Computed values

PBE+U predicts that cubic FeLaO₃ in Pm3̄m, cubic has a largest spin moment on one atom of 4.251 μB. As measured, FeLaO3 (Pnma) has an ordered moment of 4.65 μB (for Fe, 43 K, neutron powder diffraction).

LAK predicts that Sr3Mn2O8 in R-3m has a largest spin moment on one atom of 1.730 μB.

PBE+U gives Ta₂FeCa₃O₉ in C2, monoclinic a largest spin moment on one atom of 3.730 μB.

revPBE gives MnHgF₄ in P4̄3m, cubic a largest spin moment on one atom of 4.463 μB.

r2SCAN predicts that Cr₄NiSr₅O₁₄ in C2/m, monoclinic has a largest spin moment on one atom of 2.720 μB.

PBE+U gives MnLi₂F₆ in Cmmm, orthorhombic a largest spin moment on one atom of 2.897 μB.

PBE+U gives MgAg2V2F14 in C2/m a largest spin moment on one atom of 1.020 μB.

HSEsol predicts that H₄CoO₂Cl₂ in Immm, orthorhombic has a largest spin moment on one atom of 2.708 μB. Measurements on H4CoO2Cl2 (C2/m) find an ordered moment of 3.3 μB (for Co).

r2SCAN predicts that Bi2ScFeO6 in R3 has a largest spin moment on one atom of 4.093 μB.

PBE+U gives SnCo₃K₂F₁₂ in R3̄m, rhombohedral a largest spin moment on one atom of 2.790 μB.

HSE06 predicts that AlMn₂VO₆ in R3, rhombohedral (remark: not the ground state) has a largest spin moment on one atom of 3.952 μB.

PBE+U gives TlCr₈O₁₃ in R3̄, rhombohedral a largest spin moment on one atom of 2.920 μB.

r2SCAN predicts that Mn₂SrSi₂O₈ in P1, triclinic has a largest spin moment on one atom of 3.730 μB.

r2SCAN predicts that Mn₂K₂CsF₉ in P6̄2c, hexagonal has a largest spin moment on one atom of 3.770 μB.

PBE+U gives Zn₄Co₃MgO₈ in P3m1, trigonal a largest spin moment on one atom of 2.670 μB.

LDA predicts that MnPS3 in C2/m (+5.4% shear strain between [010] and [100]) has a largest spin moment on one atom of 3.984 μB. Measurements on unstrained MnPS3 (C2/m) find an ordered moment of 4.43 μB (for Mn, by neutron diffraction).

HSEsol gives Fe₂PI in P6̄m2, hexagonal a largest spin moment on one atom of 3.350 μB.

r2SCAN gives HgCrO3 in P4/mbm a largest spin moment on one atom of 2.400 μB.

WC predicts that MnSe in I4̄m2, tetragonal (-2.4% (110) biaxial strain) has a largest spin moment on one atom of 3.884 μB, an energy relative to the unstrained cell of 3.221 meV/atom and a mean in-plane stress, positive in tension of -0.827 GPa.

LAK predicts that calcite-type FeBO₃ has a largest spin moment on one atom of 4.164 μB. Measurements on it find an ordered moment of 4.7 μB (for Fe, 77 K).

r2SCAN predicts that VNO₅ in P4/n, tetragonal has a largest spin moment on one atom of 0.000 μB.

PBE+U predicts that V3GeO8 in C2 has a largest spin moment on one atom of 1.190 μB.

PBE gives Fe₄TaSc in P3̄m1, trigonal a largest spin moment on one atom of 1.870 μB. Experimentally, Fe4TaSc (alloy, P63/mmc) has an ordered moment of 0.38 μB (for Fe, 1.5 K, neutron powder diffraction).

PBE predicts that In₂Ir₅MnB₂ in P4/mbm, tetragonal has a largest spin moment on one atom of 3.620 μB.

r2SCAN predicts that Ca2NiIn2O6 in I4/mmm has a largest spin moment on one atom of 1.250 μB.

PBE+U predicts that ZnCu₁₂Eu in Fm3̄c, cubic has a largest spin moment on one atom of 6.710 μB.

PBE+U gives Ni₄CoNa₃O₈ in C2/m, monoclinic a largest spin moment on one atom of 1.750 μB.

HSE06 gives Ti₂YLaO₆ in P3m1, trigonal (lattice fixed to that of LaYSc₂O₆) a largest spin moment on one atom of 1.002 μB.

SCAN gives orthorhombic CrVO4 in Cmcm (-1% uniaxial strain along [001]) a largest spin moment on one atom of 2.762 μB. Experimentally, unstrained CrVO4 (CrVO4 type, Cmcm) has an ordered moment of 2.1 μB (for Cr, neutron diffraction).

LDA gives CrAuO2 in R-3m (at 10 GPa) a largest spin moment on one atom of 2.708 μB.

r2SCAN predicts that TlCoW2O8 in P1 has a largest spin moment on one atom of 3.120 μB.

PBE gives ordered MnS₀.₅Te₀.₅ in P2₁/m, monoclinic (uniaxial strain ∥ [001]: -0.8%) a largest spin moment on one atom of 4.057 μB, an energy relative to the unstrained cell of 0.390 meV/atom and a uniaxial stress, positive in tension of -0.678 GPa.